Crystal; Symmetry; System; Method; Result; measured
BaMg5P4; P-3m1; +2.25% uniaxial strain along [1-100], other dimensions held; HSE06 hybrid DFT; calculated band gap 1.50 eV; -
wurtzite cadmium(II) sulfide; -; at 3 GPa; PET-OMat-S (machine-learned potential); volume 24.9 Å³ per atom; CdS (P63mc) at ambient pressure: volume = 25.12 Å³/atom (diffraction)